First-principles data

[HSE06] GaNi3Ba2 (Pmm2): formation energy = -0.03 eV per atom
[r²SCAN] ZnRu4La2Si3 (P-4m2): density = 7.781 g/cm³, mean distance to the nearest neighbour = 2.590 Å, lattice constant a = 4.281 Å, lattice constant c = 9.686 Å, mean distance from the Si site to its first shell of neighbours = 2.441 Å
[HSEsol] CdLiNaO2 (C2/m) (remark: doubtful): hole mass (harmonic mean over directions) = 0.969 m_e
[HSE06] rhombohedral Bi (R-3m): density of states within about 0.2 eV of the Fermi level = 0.045 states/eV per atom
[r²SCAN] TiHf2C3 (I4/mmm), at the lattice parameters of Hf2ZrC3: phonon-limited resistivity at 300 K = 34.8 μΩ cm
[PBEsol] Ta4Nb2Mo3W3 (I4/mmm): bulk modulus = 251 GPa
[PET-OMAD-S (machine-learned potential)] ZnHg2Mg3S6 (P3m1): bulk modulus = 59 GPa
[rev-vdW-DF2] CdAg2GeSe2S2 (P1) (remark: doubtful: it includes the strain energy of another functional's geometry): formation energy = -0.33 eV per atom
[DSH] Co4P4SeS3 (R3), +1.2% (10-10) biaxial strain: theoretical band gap = 2.13 eV
[r²SCAN] WYN3 (R3c), at 2.5 gigapascals: static dielectric constant = 67.5
[r²SCAN] GaIn3ScN5 (R3m): volume = 14.5 Å³ per atom
[r²SCAN] AlFeF5 (Immm): volume = 11.7 Å³ per atom; vs measured: volume 11.71 Å³/atom (diffraction)
[HSE06] ZrCo2Ge2 (I4/mmm) (remark: without LO-TO splitting): highest zone-center phonon = 346 cm⁻¹
[HSE06] V2TaC2 (Immm) (remark: without LO-TO splitting): highest zone-center phonon = 743 cm⁻¹
[optB88-vdW] Cs2PdH4 (P42/mnm), +1.2% uniaxial strain along [001]: energy relative to the unstrained cell = 0.142 meV/atom, uniaxial stress, positive in tension = 0.159 GPa
[HSEsol] MnFeNb2 (Fm-3m) (remark: doubtful; without LO-TO splitting): highest zone-center phonon = 225 cm⁻¹
[LDA] Pt8NiAg (P2/m) (remark: doubtful: it includes the strain energy of another functional's geometry): formation energy = 0.02 eV per atom
[r²SCAN] Al6InN7 (R3m), ε_[0001] = -0.5%, uniaxial: energy relative to the unstrained cell = 0.365 meV/atom, uniaxial stress, positive in tension = -2.099 GPa
[RS-DDH] BeO (P42/mnm), +2.4% (100) biaxial strain, out-of-plane dimension fixed: theoretical smallest direct gap = 10.09 eV; vs measured: unstrained BeO (wurtzite, P63mc): band gap 10.6 eV
[r²SCAN] PtMgBaGe2 (I-4m2): density of states within about 0.2 eV of the Fermi level = 0.383 states/eV per atom, Drude plasma energy (mean over directions) = 4.112 eV, Drude plasma energy (in the basal plane) = 4.227 eV, Drude plasma energy (along c) = 3.870 eV, resistivity times mean free path, ρλ (mean over directions) = 19.45 10⁻¹⁶ Ω m², resistivity times mean free path, ρλ (in the basal plane) = 17.91 10⁻¹⁶ Ω m²
[PBEsol] Ba2BN2H (R-3m) (remark: doubtful): electron effective mass = 0.95 electron masses
[PET-OMat-S (machine-learned potential)] ordered Sc0.5In0.5N (C2/m): formation energy = -0.81 eV per atom
[PBEsol] ordered InAs0.8Sb0.2 (I-4m2), ε_[001] = +1.6%, uniaxial: lowest optical phonon at the zone centre (negative if imaginary) = 34.83 cm⁻¹
[WC] GaNi2Co (P4/mmm), ε_[001] = -3%, uniaxial: density of states within about 0.2 eV of the Fermi level = 1.234 states/eV per atom, mean Fermi velocity = 1.828 10⁵ m/s, spin polarisation near the Fermi level = -75.17 %, largest spin moment on one atom = 1.371 μB